FeCo₄Ga₃ (R3̄m, No. 166) ((0001)-plane biaxial strain: -2%) was studied in r2SCAN, where its magnetization M equals 0.74 μ_B/atom. RePd5 (Cmmm) (-2.4% biaxial strain in the (001) plane) was studied in HSE06, where its calculated band gap equals 0.00 eV. Within PET-OMat-S (machine-learned potential), In4Ga3AlAs8 (P-4m2) is found to have a VRH shear modulus G of 29.47 GPa, a Young's modulus (Voigt–Reuss–Hill average) of 74.54 GPa, an elastic stiffness coefficient c11 of 98.98 GPa, an elastic stiffness coefficient c12 of 20.43 GPa, an elastic stiffness coefficient c13 of 39.19 GPa and an elastic stiffness coefficient c33 of 80.09 GPa. Nb3CuFe2 (P4/mmm) was studied in mTASK, where its magnetization M equals 0.46 μ_B/atom. Within RPA@r²SCAN, WRhNi2 (I4/mmm) is found to have an E_f of -0.05 eV/atom. BaMg2LaNi (P4/mmm) was studied in PBEsol, where its E_f equals -0.12 eV/atom. InAl₃P₃N (Pmm2, No. 25) was studied in r2SCAN, where its density ρ equals 3.415 g/cm³, its avg. NN distance rNN equals 2.244 Å, its cell parameter a equals 3.764 Å, its lattice parameter b equals 3.766 Å, its lattice parameter c equals 10.38 Å and its mean bond length between the N site and its 4 nearest neighbours equals 2.045 Å. ordered Ba₀.₅Sr₀.₅Al₂S₄ (C222, No. 21) ((100)-plane biaxial strain: -2%) was studied in HSE06, where its cell parameter a equals 5.966 Å, its lattice parameter b equals 10.56 Å, its lattice parameter c equals 10.64 Å, its density ρ equals 2.921 g/cm³, its avg. NN distance rNN equals 2.373 Å and its d_min(Sr–first shell) equals 3.088 Å. Within PBEsol, In3Al3P2As4 (P3m1) (-0.75% biaxial strain in the (0001) plane) is found to have a harmonic average of the effective mass of holes over crystal directions of 0.146 m_0, an energy relative to the unstrained structure of 1.241 meV/atom and a ⟨σ∥⟩ (tension positive) of -1.067 GPa. Li₃AuI₄ (Amm2, No. 38) was studied in r²SCAN+SOC, where its effective mass of electrons equals 0.26 m_0. CdCuZn₂O₄ (P2/m, No. 10) was studied in MACE-MPA-0 (machine-learned potential), where its average volume per atom equals 11.1 Å³/atom. Within PBEsol, InCuFe2S4 (I-42m) is found to have an E_f of -0.38 eV/atom. Within r2SCAN, ScAgZrSe₄ (Imma, No. 74) is found to have an E_f of -1.42 eV/atom. Ca2SF2 (P-3m1) was studied in HSE06, where its cell parameter a equals 3.929 Å, its lattice parameter c equals 6.516 Å, its density ρ equals 2.863 g/cm³ and its avg. NN distance rNN equals 2.446 Å. Within r2SCAN, Sr₂CuWO₆ (C2/m, No. 12) is found to have a maximum local spin moment of 0.693 μB. When Sr2CuWO6 (I4/m) is measured, the ordered moment is 0.57 μB (for Cu, 3 K, high-flux neutron powder diffraction). Within MACE-MPA-0 (machine-learned potential), MgTiO₃ (R3̄, No. 148) (R3̄-type order, 62% pairs of dissimilar atoms) is found to have an E_rel (reference: R3̄ ordering, 25% unlike pairs) of 100.1 meV/atom. LiSc₂BiO₆ (R3, No. 146) ((0001)-plane biaxial strain: -2.25%) was studied in PBEsol, where its effective mass of electrons equals 0.71 m_0. Within PBEsol+D3(BJ), InGeS₃ (C2/m, No. 12) (at 1 gigapascals) is found to have a calculated lowest direct bandgap of 0.895 eV. CaPt₂AlSn (P4/nmm, No. 129) was studied in HSE06 (remark: doubtful: it includes the strain energy of another functional's geometry), where its E_f equals -0.96 eV/atom. Mn₄Fe₈NiPd (C2, No. 5) was studied in PBEsol (remark: doubtful), where its density ρ equals 9.160 g/cm³, its avg. NN distance rNN equals 2.415 Å, its cell parameter a equals 4.299 Å, its lattice parameter b equals 17.41 Å, its lattice parameter c equals 4.298 Å and its β (conventional cell) equals 110.4 degrees. Within PBEsol, Pt₅Ni₂ (I4/mmm, No. 139) (uniaxially strained by +1.5% along [110], zero transverse strain) is found to have a density of electronic states g(E) within roughly 0.2 eV on either side of the Fermi level of 1.758 states/eV per atom, a spin polarisation near the Fermi level of -16.23 %, a maximum local spin moment of 0.626 μB, an energy relative to the unstrained structure of 3.559 meV/atom and an axial stress under uniaxial loading (tensile positive) of 5.220 GPa. LaZr (Pm3̄m, No. 221) (in the unit cell of LaIn) was studied in HSE06, where its calculated band gap equals 0.00 eV. ZrPdGa (P6₃/mmc, No. 194) was studied in OFR2, where its average volume per atom equals 16.6 Å³/atom. A15 V₃Sn (Pm3̄n, No. 223) (-1.5% biaxial (111) strain at constant perpendicular cell length) was studied in r²SCAN+SOC (remark: doubtful: the average over energy may be far from the value at the Fermi level itself, and can even change the other way), where its density of electronic states g(E) within roughly 0.2 eV on either side of the Fermi level equals 1.405 states/eV per atom. HfGeO4 (I-4m2) was studied in SevenNet-0 (machine-learned potential), where its elastic stiffness coefficient c44 equals 47.81 GPa, its VRH Poisson's ratio equals 0.356, its polycrystalline longitudinal sound velocity equals 5.910 km/s, its polycrystalline shear wave velocity equals 2.795 km/s and its elastic Debye temperature θD equals 401.7 K. Within rev-vdW-DF2, WSe₂ (P2₁/m, No. 11) is found to have an E_f of -0.45 eV/atom. As measured, WSe2 (P63/mmc) has a formation enthalpy of -185.3 kJ/mol, or -0.6402 eV/atom (298 K). Within PET-MAD-S 1.6 (machine-learned potential), Li₂CaAg₂As₂ (R3̄m, No. 166) (uniaxial [0001] strain of -0.75%) is found to have an average volume per atom of 18.7 Å³/atom. Within HSE06, CuGa₂AsS₂ (I4̄m2, No. 119) is found to have a calculated lowest direct bandgap of 1.199 eV. Within rev-vdW-DF2, Cu4Sb4Se3STe4 (Pm) (-3% biaxial strain in the (001) plane) is found to have a harmonic average of the effective mass of holes over crystal directions of 0.433 m_0, an energy relative to the unstrained structure of 14.81 meV/atom and a ⟨σ∥⟩ (tension positive) of -3.143 GPa. NbSn₂S₃Se₃ (R3, No. 146) was studied in TASK, where its density of electronic states g(E) within roughly 0.2 eV on either side of the Fermi level equals 0.220 states/eV per atom. Within LDA, ScSeCl (Pmmn, No. 59) is found to have a harmonic average of the effective mass of holes over crystal directions of 0.507 m_0. ZrRuSi (Pnma, No. 62) (uniaxially strained by +2.4% along [001], zero transverse strain) was studied in r2SCAN, where its avg. NN distance rNN equals 2.577 Å, its d_min(Ru–first shell) equals 2.443 Å and its distance from Ru to its farthest first-shell neighbor equals 2.559 Å.